Task: estimate the PET-MAD-S 1.6 (machine-learned potential) result for ordered Cd0.4Hg0.4Zn0.2Se in R3m (remark: without LO-TO splitting).
Answer: ω_max(Γ) 220 cm-1

Q: What does DFT (r2SCAN) give for trigonal BaSi2 in P-3m1 (+1.5% biaxial strain in the (10-10) plane, other dimensions held) (remark: without LO-TO splitting)?
A: The ω_max(Γ) is 389 cm-1.
Experiment gives BaSi2 (orthorhombic, Pnma) a highest zone-centre phonon of 486 cm⁻¹ (film, Raman microscopy).

Q: What does DFT (r2SCAN) give for L12 Ni3Ge (-4.5% biaxial strain in the (111) plane) (remark: without LO-TO splitting)?
A: The ω_max(Γ) is 368 cm-1.

Q: What does DFT-PBEsol give for AlN (-2.4% biaxial strain in the (10-10) plane) (remark: without LO-TO splitting)?
A: The ω_max(Γ) is 743 cm-1.
Experimentally, AlN (F-43m) has a highest zone-centre phonon of 646 cm⁻¹ (film, infrared spectroscopic ellipsometry).

Q: What does PET-OMat-S (machine-learned potential) give for K2CaZrS4 in P2/m (remark: without LO-TO splitting)?
A: The ω_max(Γ) is 300 cm-1.

Q: What does DFT-PBEsol give for Sc2S3 in Immm (remark: without LO-TO splitting)?
A: The ω_max(Γ) is 326 cm-1.

Task: estimate the DFT-PBEsol result for Co2PtNiAlSi in I2_12_12_1 (-1.5% biaxial strain in the (100) plane, other dimensions held) (remark: without LO-TO splitting).
Answer: ω_max(Γ) 458 cm-1

Q: What does hybrid DFT (HSE06) give for Sc2PbSnO6 in R3 (+1% biaxial strain in the (0001) plane) (remark: without LO-TO splitting)?
A: The ω_max(Γ) is 657 cm-1.

Task: estimate the PET-OMat-S (machine-learned potential) result for AgHg2GaS4 in I-42m (remark: without LO-TO splitting).
Answer: ω_max(Γ) 308 cm-1

Task: estimate the MACE-MPA-0 (machine-learned potential) result for ScNi4In in Cmmm (remark: without LO-TO splitting).
Answer: ω_max(Γ) 316 cm-1

Q: What does vdW-DF-cx give for MnS2 in R-3m (remark: without LO-TO splitting)?
A: The ω_max(Γ) is 357 cm-1.
As measured, MnS2 (pyrite, Pa-3) has a highest zone-centre phonon of 480 cm⁻¹ (powder, Raman scattering in diamond anvil cell).

Q: What does DFT-PBEsol give for Cs4Cu3Ag in Pmm2 (+2% biaxial strain in the (001) plane) (remark: without LO-TO splitting)?
A: The ω_max(Γ) is 220 cm-1.

Q: What does DFT (r2SCAN) give for ordered AlAs0.2Sb0.8 in R3m (-0.8% biaxial strain in the (0001) plane) (remark: without LO-TO splitting)?
A: The ω_max(Γ) is 364 cm-1.

Task: estimate the DFT (r2SCAN) result for LuCoIrGe2 in I-4m2 (+0.75% biaxial strain in the (001) plane) (remark: without LO-TO splitting).
Answer: ω_max(Γ) 303 cm-1

Q: What does DFT-PBEsol give for Sr2Ca4TeSe5 in C2 (+3.38% shear strain between [100] and [010]) (remark: without LO-TO splitting)?
A: The ω_max(Γ) is 228 cm-1.

Task: estimate the DFT (r2SCAN) result for NiAs-type IrSn (at 3 GPa) (remark: without LO-TO splitting).
Answer: ω_max(Γ) 179 cm-1

Task: estimate the DFT-PBEsol result for SrTi2C2 in I4/mmm (remark: without LO-TO splitting).
Answer: ω_max(Γ) 566 cm-1

Q: What does MACE-MPA-0 (machine-learned potential) give for Fe4Cu5 in I4/mmm (remark: without LO-TO splitting)?
A: The ω_max(Γ) is 225 cm-1.

Q: What does DFT (r2SCAN) give for KSc2BiO6 in R3 (at 8 GPa) (remark: without LO-TO splitting)?
A: The ω_max(Γ) is 727 cm-1.

Q: What does DFT-PBEsol give for orthorhombic CsPbBr3 (+1.2% uniaxial strain along [100]) (remark: without LO-TO splitting)?
A: The ω_max(Γ) is 145 cm-1.

Task: estimate the hybrid DFT (HSE06) result for ordered Ba0.5Ca0.5N2 in C2 (-1% biaxial strain in the (001) plane) (remark: doubtful: the k-mesh, or the interpolation on it, may be too coarse; without LO-TO splitting).
Answer: ω_max(Γ) 1677 cm-1

Task: estimate the DFT-PBEsol result for ordered SrS0.5Te0.5 in P4/mmm (remark: without LO-TO splitting).
Answer: ω_max(Γ) 171 cm-1

Task: estimate the DFT-PBEsol result for LiVTe2 in P63/mmc (+2% biaxial strain in the (0001) plane, other dimensions held) (remark: without LO-TO splitting).
Answer: ω_max(Γ) 327 cm-1

Task: estimate the DFT (r2SCAN) result for PdO2F in C222_1 (remark: without LO-TO splitting).
Answer: ω_max(Γ) 1074 cm-1

Q: What does PET-OMat-S (machine-learned potential) give for Cd3Hg2Zn2Te7 in R3m (remark: without LO-TO splitting)?
A: The ω_max(Γ) is 172 cm-1.

Task: estimate the DFT-PBEsol result for ordered Cd0.2Zn0.8S0.2Te0.8 in I-4 (on the lattice of MgZn4STe4) (remark: without LO-TO splitting).
Answer: ω_max(Γ) 285 cm-1

Task: estimate the DFT (r2SCAN) result for B-Ta2O5 (-1% biaxial strain in the (001) plane) (remark: without LO-TO splitting).
Answer: ω_max(Γ) 964 cm-1

Q: What does MACE-MPA-0 (machine-learned potential) give for LiHfPtGa in F-43m (remark: without LO-TO splitting)?
A: The ω_max(Γ) is 407 cm-1.

Q: What does r2SCAN+rVV10 give for ordered Hf0.25Zr0.25Ti0.5S2 in P3m1 (remark: without LO-TO splitting)?
A: The ω_max(Γ) is 377 cm-1.

Task: estimate the DFT (r2SCAN) result for KNa2LaI6 in R3 (+1% biaxial strain in the (0001) plane) (remark: without LO-TO splitting).
Answer: ω_max(Γ) 147 cm-1

Task: estimate the DFT (r2SCAN) result for LaCuOS in Cmme (remark: without LO-TO splitting).
Answer: ω_max(Γ) 473 cm-1

Q: What does DFT (r2SCAN) give for SnGeSi4 in I-4m2 (remark: without LO-TO splitting)?
A: The ω_max(Γ) is 467 cm-1.